Simulation summary

With PBEsol, we obtain for a free-standing 2D crystal of BiInBr6 a theoretical smallest direct gap of 3.002 eV. Calculations on CuAu-I ordered GaInAs2 [P-4m2] (+0.5% biaxial strain in the (001) plane) with r²SCAN0 yield a theoretical smallest direct gap of 1.565 eV. Experimentally, Ga0.5In0.5As (alloy, F-43m) has a band gap of 0.72 eV (polycrystal, 300 K, direct, n = 5e16 to 2.5e18 cm-3, photoconductivity). Calculations on a free-standing 2D crystal of W2Te3S (strained +3% along both in-plane axes) with HSE06 yield a theoretical smallest direct gap of 1.450 eV. Calculations on orthorhombic GeS [Pnma, orthorhombic] with HSE06 yield a theoretical smallest direct gap of 1.821 eV. When it is measured, the smallest direct gap is 1.6 eV (single crystal, room-temperature absorption). Calculations on AlGa2P3 [P3m1, trigonal] (with the lattice vectors of AlGa2As3) with HSE06@PBE yield a theoretical smallest direct gap of 1.912 eV. With PBE, we obtain for K2TaNbO6 [R3m, rhombohedral] (-1.5% biaxial strain parallel to (11-20)) a theoretical smallest direct gap of 2.066 eV. With GW (G₀W₀@PBE), we obtain for wurtzite InP [P63mc, hexagonal] (-2% biaxial strain parallel to (0001)) a theoretical smallest direct gap of 1.398 eV. Experimentally, InP (P63mc) has a band gap of 1.42 eV (nanostructure, 300 K, photoluminescence). With GFN1-xTB (tight binding), we obtain for a free-standing 2D crystal of Pt3TeS2Se3 a theoretical smallest direct gap of 1.251 eV. Calculations on ferroelectric LiNbO3 (-3% biaxial strain parallel to (0001)) with HSE06@PBE yield a theoretical smallest direct gap of 5.532 eV. In experiments on unstrained LiNbO3 (R3c), the smallest direct gap is 4.3 eV (single crystal, 298 K, direct transition). With GW (G₀W₀@PBE), we obtain for 3C-GaP (+1.2% biaxial strain parallel to (001)) a theoretical smallest direct gap of 2.129 eV. In experiments on unstrained GaP (F-43m), the smallest direct gap is 2.78 eV (E0 end point of the alloy series). Calculations on Al5BN6 [P3m1, trigonal] with mBJ yield a theoretical smallest direct gap of 5.182 eV. Calculations on 4H-SiC [P63mc] (+1% biaxial strain in the (10-10) plane, other dimensions held) with PBE+D3(BJ) yield a theoretical smallest direct gap of 3.302 eV. Experimentally, unstrained SiC (cubic, F-43m) has a smallest direct gap of 6.0 eV (300 K).